r2SCAN+rVV10 gives orthorhombic La2CCl2 [#71] a magnetic moment of 0.09 μ_B/atom.
RPBE predicts that the (011) surface plane of MnP-type FeP has a RPBE adsorption energy of H of -0.15 eV.
HSE06 predicts that Sn8IF31 [P4mm] has a theoretical energy band gap of 2.34 eV.
PBEsol predicts that cubic Sr2Pd6B [#225] has a magnetic moment of 0.00 μ_B/atom.
learned potential, on a structure that it relaxed and DFT didn't predicts that the (001) surface plane of tetragonal NbZnGa [#141] has a ΔE_ads of H* (MLFF energy, MLFF-optimised geometry) of -0.26 eV, a ΔE_ads of N* (MLFF energy, MLFF-optimised geometry) of -1.04 eV and a difference in adsorption energies E_ad(H) − E_ad(N) predicted by an ML potential on its own relaxed structures of 0.79 eV.
r2SCAN predicts that the (001) surface plane of tetragonal KIr2B2 [#139] has a surface energy σ of 0.45 J/m2.
HSE06 gives KTaO3 [Pm-3m] a theoretical energy band gap of 3.60 eV. In the lab, it shows a band gap of 3.6 eV (perovskite).
r2SCAN predicts that monoclinic ordered K2Mg0.5Cd0.5O2 [#5] has a density of 3.27 g/cm^3 and a cohesive energy per atom of 3.34 eV/atom.
r2SCAN predicts that CuInS2:Cd (N_Cd = 10^19.5 cm⁻³, T_growth = 950 °C, anion share = 1, Cu share = 1) has a decimal logarithm of the hole number density per cubic centimetre of 21.03, a log10(compensating charge concentration [cm^-3]) of 18.17 and a dopant supersaturation of -0.296 eV.
r2SCAN predicts that tetragonal MgAl2S4 [#82] has a magnetic moment of 0.00 μ_B/atom.
r2SCAN predicts that rhombohedral BaNi12B6 [#166] has a volume of 10.4 Å^3/atom. Measurements on it find a volume of 10.65 Å³/atom (diffraction).
PBE gives Ir(111)-supported Cu3Pd at 150 °C under a pressure of 100 Pa a minimum exchange energy with the second layer of 0.83 eV, an activation barrier for the O + H reaction of 0.89 eV and a base-10 logarithm of the cleaning time in seconds of -2.48.
PBEsol predicts that SiO2: α-quartz with 1 B and 2 N added, and 1 O and 1 Si removed, structure 6e5a2a has an energy change from the start of -1.68 eV.
r2SCAN predicts that tetragonal CsPt4P [#123] has an E_f of -0.21 eV/atom.
r2SCAN+rVV10 predicts that rhombohedral WSeBr [#160] has a density of 8.82 g/cm^3, an energy relative to competing phases of 153 meV per atom and a cohesive energy per atom of 4.62 eV/atom.
r2SCAN predicts that orthorhombic Mg3V5B12 [#25] has a density of 4.29 g/cm^3, an energy relative to competing phases of 126 meV per atom, a cohesive energy per atom of 5.63 eV/atom and a total density of states (TDOS) at E_F of 0.25 per eV per atom.
r2SCAN gives monoclinic LiInMo2O8 [#15] a density of 5.33 g/cm^3, an energy relative to competing phases of 5 meV per atom and a cohesive energy per atom of 5.29 eV/atom. In experiments on LiInMo2O8 (phase not stated), the density is 4.21 g/cm³ (single crystal).
PBEsol gives Si: silicon with 1 As and 2 Ga added, and 1 Si removed, structure a495fa an energy change from the start of -0.29 eV.
r2SCAN gives tetragonal NdMnSbO [#129] an E_f of -1.94 eV/atom.
LDA gives tetragonal Pb3Cl2F4 [#139] an E_f of -2.15 eV/atom.
PBE bands corrected to HSE06 with PBE electron-phonon scattering, in an energy-diffusion equation gives ZB-AlGaN2 of thickness 10 µm with 1 × 10¹⁶ dopants per cm³ a field at which the electron ionization coefficient α equals 10⁴ cm⁻¹ of 3.75 MV/cm.
r2SCAN predicts that hexagonal Ba2NiSi3 [#189] has an E_f of -0.55 eV/atom.
PBE gives KPt2Ge2 [I4/mmm] a density of 8.20 g/cm^3, a cohesive energy per atom of 4.32 eV/atom and a total density of states (TDOS) at E_F of 0.57 per eV per atom.
r2SCAN+U+rVV10 predicts that triclinic Fe3Si4O10Cl2 [#2] has a largest atom-resolved magnetic moment of 3.45 Bohr magnetons.